First-principles data

Formula	Symmetry	Case	experimental value	Theory	Remark	Result
trigonal MgZnSSe	P3m1	-	-	r2SCAN	-	formation enthalpy -1.19 eV atom⁻¹
monoclinic IrRh2Al3(001) surface	C2/m	19.0 Å thick	-	PBE	-	average DOS within approximately ±0.2 eV of the Fermi level 0.260 states/eV per atom
orthorhombic Ta3Ge4Si2	C222	-	-	rev-vdW-DF2	-	average DOS within approximately ±0.4 eV of the Fermi level 0.323 states/eV per atom
trigonal TaMoCN(11-20) surface	P3m1	8.8 Å thick	-	LDA	-	calculated band-gap energy 0.00 eV
monoclinic TiVGeSi3	C2	-	-	PET-MAD-S 1.6 (machine-learned potential)	-	lowest ω_opt(Γ) (< 0 if imaginary) 156.0 cm^-1
trigonal Ge3N4	P31c	neutral vacant N site (VN) (site 1 of 4), N-rich case, periodic cell with 28 atoms	-	PBE	doubtful	formation energy E_f 2.41 eV
rhombohedral MgGa2O4	R3m	-	-	WC	doubtful: it includes the strain energy of another functional's geometry	formation enthalpy -2.20 eV atom⁻¹
cubic Y4MgZnS8	F-43m	substitutional P on the S site (PS) (next to 1 Zn), x_P = 12.5%	-	PBEsol	-	calculated width of the largest electronic gap close to E_F 0.275 eV; calculated HOMO-LUMO energy gap ΔE_HL 0.000 eV
rutile HfO2(001) surface	-	19.4 Å thick	-	r2SCAN	-	VBM depth below vacuum 5.97 eV
m-ZrO2	-	neutral Zr interstitial (Zr(i)), supercell size: 24 atoms	undoped ZrO2 (P21/c): band gap = 5.5 eV	PBE0@PBE	-	calculated width of the largest electronic gap close to E_F 3.639 eV; calculated HOMO-LUMO energy gap ΔE_HL 2.313 eV
monoclinic In2Ga2AsN3	Pm	-	-	r2SCAN	doubtful: it includes the strain energy of another functional's geometry	mixing energy relative to InGaN2 and InGaAs2 in the Pmc21 structure 246.5 meV/atom
monoclinic Sb2S3	C2/m	neutral S-on-Sb antisite defect (SSb) (3-fold site), supercell size: 30 atoms	-	PBE+D3	-	net spin magnetic moment per cell 1 μB; max. atomic spin moment m_s 0.300 μB